DFT results

ZrPtGe [Pnma] / r2SCAN+rVV10 / calculated density: 11.71 g/cm3 / E_hull (compound itself excluded from the hull): 28 meV/atom / cohesive energy of the solid: 6.47 eV atom⁻¹ / DOS(EF): 0.067 per eV per atom
Cs2ZnBrCl3 [Pnma] / HSEsol / calculated minimum direct band gap: 5.81 eV / calculated density: 3.63 g/cm3
Mn2NI [R-3m] / r²SCAN / maximum magnetic moment on an individual atom: 3.94 μ_B / volume magnetization μ0M: 0.00 T / energy of the lowest non-ferromagnetic order relative to the ferromagnetic state: -371 meV per magnetic atom
thallium bismuth sulfide [R-3m] / r2SCAN+rVV10 / rigidity modulus: 25 GPa / Young's modulus of elasticity: 64 GPa
MoMn3B4 [Pm] / GGA-PBE / formation energy per atom: -0.4 eV atom⁻¹
barium hydroxide [Cm] / r2SCAN+rVV10 / formation energy per atom: -1.9 eV atom⁻¹ [experimental value: Ba(OH)2 (phase not stated): formation enthalpy -946.4 kJ/mol, or -1.962 eV/atom (298 K)]
CsLiHgS2 [Cmme] / r²SCAN / calculated density: 5.13 g/cm3 / cohesive energy of the solid: 2.74 eV atom⁻¹
gadolinia [Fddd] / GGA-PBE / maximum magnetic moment on an individual atom: 6.78 μ_B / volume magnetization μ0M: 0.00 T / energy of the lowest non-ferromagnetic order relative to the ferromagnetic state: -10 meV per magnetic atom
Ag6V2F9 [P1] / r2SCAN+U / maximum magnetic moment on an individual atom: 1.52 μ_B / volume magnetization μ0M: 0.19 T / magnitude of the spin polarisation P at the Fermi energy: 55 % / energy of the lowest non-ferromagnetic order relative to the ferromagnetic state: 4 meV per magnetic atom
Li2NiH6 [P-3m1] / r²SCAN / calculated density: 1.59 g/cm3 / cohesive energy of the solid: 2.64 eV atom⁻¹
TiFeBe2Ge [I4/mmm], spin-unpolarized / r²SCAN / average volume per atom: 12 Å3/atom
CaMgAg2 [Fm-3m] / GGA-PBE / calculated density: 5.23 g/cm3 / cohesive energy of the solid: 2.38 eV atom⁻¹ / DOS(EF): 0.49 per eV per atom
TlMoCl4 [C2/c] / r2SCAN+rVV10 / formation energy per atom: -1.3 eV atom⁻¹
RuVO2F6 [P21] / r2SCAN+U / formation energy per atom: -2.2 eV atom⁻¹
lithium orthothiostannate [I222] / GGA-PBEsol / net magnetization: 0.0 μB per atom
Cs2Pb2O5 [C2/m] / r²SCAN / net magnetization: 0.0 μB per atom
NaBaInP2 [Cmc21] / GGA-PBE / calculated density: 4.24 g/cm3 / E_hull (compound itself excluded from the hull): -16 meV/atom / cohesive energy of the solid: 3.13 eV atom⁻¹
Sc5As3P [P4/nmm] / PBEsol, quasi-harmonic to first order / αL (directional mean, 300 K, PBEsol): 10.3 ppm/°C / mean linear CTE (300–1000 K, PBEsol): 11.0 ppm/°C / Grüneisen γ (PBEsol, 300 K): 1.41
CdI2-type manganese dioxide / r2SCAN+U / maximum magnetic moment on an individual atom: 2.71 μ_B / volume magnetization μ0M: 1.05 T / energy of the lowest non-ferromagnetic order relative to the ferromagnetic state: 1 meV per magnetic atom [experimental value: MnO2 (P42/mnm): ordered moment 2.34 μB (for Mn)]
rock-salt SnTe [Fm-3m] / GGA-PBE / calculated density: 6.21 g/cm3 / E_hull (compound itself excluded from the hull): -137 meV/atom / cohesive energy of the solid: 3.08 eV atom⁻¹ [experimental value: density 6.45 g/cm³ (cubic), cohesive energy 568 kJ/mol, or 2.94 eV per atom (heats of formation)]
rubidium aluminum tungstate [P-1] / PBE0 / average volume per atom: 15 Å3/atom
Mn2WMoO6 [P1] / r2SCAN+U / net magnetization: 0.0 μB per atom
RbTlS [I-4m2] / GGA-PBE / average volume per atom: 42 Å3/atom
tetrapotassium pyrophosphate [P-31m] / r²SCAN / calculated density: 2.71 g/cm3 / cohesive energy of the solid: 4.70 eV atom⁻¹ [experimental value: K4P2O7 (phase not stated): density 2.33 g/cm³]